Simulation summary

ordered Si₀.₅Ge₀.₅ (space group Fmmm) | Tersoff (force field) (remark: doubtful: it relaxed to a cell whose proportions differ from the given one's by over 8%; without LO-TO splitting) | top zone-centre optical mode 526 1/cm [experimental value: Si0.5Ge0.5 (diamond-type random alloy, Fd-3m): highest zone-centre phonon = 490 cm⁻¹ (film, 300 K, Raman scattering)]
scandium yttrium gallium nitride (Sc₂YGaN₄) (space group C2/m) | DFT-r2SCAN | directionally averaged hole effective mass (harmonic mean) 0.466 mₑ
barium aluminum tantalum oxide (Ba₂AlTaO₆) (space group Fm3̄m), +1% [001] uniaxial strain | DFT-r2SCAN | calculated density 7.550 g/cm3 | mean nearest-neighbour distance 2.146 Å | shortest Ta nearest-neighbour distance 2.012 Å | maximum first-shell bond length around tantalum 2.020 Å | avg. transverse strain εT -0.318 %
Ga₂AlBAs₄ (space group P4̄2m) | DFT (LDA) | speed of sound (shear waves, polycrystal) 3.244 km/s | Debye characteristic temperature from elastic data 396.2 K